Simulation summary

ordered ZnS₀.₂₅Se₀.₅Te₀.₂₅ (I4̄2m) by MACE-MPA-0 (machine-learned potential) -> atomic volume 24 Å³/atom
AlAsGaN (P3m1) by MACE-MPA-0 (machine-learned potential) -> atomic volume 17 Å³/atom
ordered Al₀.₅Ga₀.₅P₀.₅As₀.₂₅Sb₀.₂₅ (Cm), (2+2) SL by PET-OMAD-S (machine-learned potential) -> atomic volume 23 Å³/atom
HgGeO3 (R-3c) by PBEsol -> atomic volume 11 Å³/atom
ordered Cd₀.₅Hg₀.₅S₀.₅Se₀.₅ (R3m) by PBE+D3(BJ) -> atomic volume 27 Å³/atom
HfSiO₄ (hafnium silicate) (Cmmm) by PBE -> atomic volume 10 Å³/atom [measured: HfSiO4 (I41/amd): volume 10.73 Å³/atom (diffraction)]
ordered Ta₀.₅Nb₀.₅O₂F (Pmma), (2+2) SL by PBE -> atomic volume 16 Å³/atom
orthorhombic palladium monogermanide by MACE-MPA-0 (machine-learned potential) -> atomic volume 16 Å³/atom [measured: volume 15.75 Å³/atom (diffraction)]
ordered Al₀.₅Ga₀.₅As (P3m1), (3+3) SL by GFN1-xTB (tight binding) -> atomic volume 23 Å³/atom
ordered Zr₀.₅Ti₀.₅N (P3̄m1), (2+2) SL by PBE -> atomic volume 11 Å³/atom
Mg2RbAgF6 (P4/mmm), 2 + 2 superlattice by PET-MAD-S 1.6+D3(BJ) (machine-learned potential) -> atomic volume 12 Å³/atom
CoFe₂Ni₂ (P4/m), (1+1) SL by PBEsol -> atomic volume 11 Å³/atom
K2PtC2 (P-3m1) by PBEsol -> atomic volume 23 Å³/atom
ordered In₀.₅Ga₀.₅As₀.₅P₀.₅ (P4̄m2), (2+2) SL by PET-OMAD-S (machine-learned potential) -> atomic volume 24 Å³/atom
Bi₂FeO₆Ru (R3), (1+1) SL by SevenNet-0 (machine-learned potential) -> atomic volume 13 Å³/atom
AgCuNiSn (Pm), 2 + 2 superlattice by PBEsol -> atomic volume 15 Å³/atom
zinc-blende GaP (F-43m) by revPBE -> atomic volume 22 Å³/atom [measured: volume 20.24 Å³/atom (diffraction)]
AlAs₂BGa₂N₂ (Pm), (1+1) SL by PBEsol -> atomic volume 15 Å³/atom
ordered Mg₀.₅Zn₀.₂₅Cd₀.₂₅Te (P4̄m2), (2+2) SL by PBEsol -> atomic volume 32 Å³/atom
ordered Ba₀.₅Sr₀.₅Te₀.₂₅Se₀.₇₅ (P4mm), (2+2) SL by PET-OMat-S (machine-learned potential) -> atomic volume 36 Å³/atom
IrRu (P4/mmm), (1+1) SL by PBE -> atomic volume 14 Å³/atom
In2PAs (Pmn21) by PBE -> atomic volume 28 Å³/atom
ordered HgTe₀.₅Se₀.₅ (P3m1) by PET-OMAD-S (machine-learned potential) -> atomic volume 32 Å³/atom
ZnO (zinc oxide) (P4/nmm) by PBE+D3(BJ) -> atomic volume 13 Å³/atom [measured: ZnO (P63mc): volume 11.90 Å³/atom (293 K, diffraction)]